Simulation summary

Within GGA-PBE, tetragonal RuNb (P4/mmm, No. 123) is found to have a cell volume per atom of 16.1 Å^3/atom. In the lab, it shows a volume of 15.21 Å³/atom (diffraction).
Within EAM (force field), monoclinic MoW2Ta (P2/m, No. 10) is found to have a cell volume per atom of 16.3 Å^3/atom.
21R-SiC (uniaxial strain ∥ [0001]: +3%) was studied in GGA-PBEsol, where its cell volume per atom equals 10.6 Å^3/atom. Experimentally, unstrained SiC (P3m1) has a volume of 10.35 Å³/atom (diffraction).
Within TPSS, orthorhombic Mn2Hg2N (Cmmm, No. 65) is found to have a cell volume per atom of 17.4 Å^3/atom.
Within GGA-PBEsol, LaGaO3 (Imma) is found to have a cell volume per atom of 11.7 Å^3/atom. In experiments on LaGaO3 (Pnma), the volume is 11.78 Å³/atom (diffraction).
Within SevenNet-0 (machine-learned potential), Co2PdPtNi2 (P3m1) (+1.6% uniaxial strain along [0001]) is found to have a cell volume per atom of 12.8 Å^3/atom.
Within GFN1-xTB (tight binding), wurtzite GaAs (uniaxial strain ∥ [1-100]: -1.6%) is found to have a cell volume per atom of 23.9 Å^3/atom. Measurements on unstrained GaAs (F-43m) find a volume of 22.59 Å³/atom (diffraction).
Within PET-OMat-S (machine-learned potential), hexagonal AuAgCa2P2 (P-6m2, No. 187) is found to have a cell volume per atom of 21.2 Å^3/atom.
tetragonal Sn2LaKO6 (P4/mmm, No. 123) was studied in r²SCAN, where its cell volume per atom equals 13.4 Å^3/atom.
Within PBE+U, orthorhombic CoCu2RbO3 (Pnma, No. 62) is found to have a cell volume per atom of 19.5 Å^3/atom.
cubic Zr3HfC4 (Pm-3m, No. 221) was studied in PET-OMat-S (machine-learned potential), where its cell volume per atom equals 12.9 Å^3/atom.
Within LDA, hexagonal MoWS4 (P-6m2, No. 187) is found to have a cell volume per atom of 17.0 Å^3/atom.